formula  symmetry  method  result  observed
chalcopyrite As2BeSn  I-42d  r2SCAN+rVV10  lattice thermal conductivity along the most conductive direction at 300 K (BTE, r2SCAN) 26.34 W/mK; increase in lattice thermal conductivity on isotopic purification at 300 K (dispersion-corrected r2SCAN) 6.76 %  -
Ti3GaO  Cmcm  r2SCAN+rVV10  calculated band gap 0.00 eV  band gap 0 eV (metallic, no gap)
Mg3In2Se6  R3  AMSET without the carriers' screening of phonons (r2SCAN's bands fitted to HSE06's, with spin-orbit coupling)  fraction of electron scattering due to polar phonons in the pure crystal at 900 K 98 %; ratio of the maximum n-type power factor along the best axis to the worst-axis power factor at the same carrier concentration (AMSET, 900 K) 1.3; AMSET-calculated best-axis power factor (PF) at 900 K, maximized over electron concentration 3.9 μW/(cm K²); electrical conductivity σ calculated with AMSET for 10¹⁹ cm⁻³ electron doping at 900 K 48 S/cm; μn from AMSET at 900 K and 10¹⁹ electrons/cm³ 30 cm2/V·s  -
chalcopyrite AgInS2  I-42d  r2SCAN+rVV10  volumetric mass density 4.91 g/cm^3; energy above the convex hull of competing phases -11 meV per atom; energy of cohesion 3.53 eV per atom  density 5 g/cm³ (chalcopyrite, X-ray)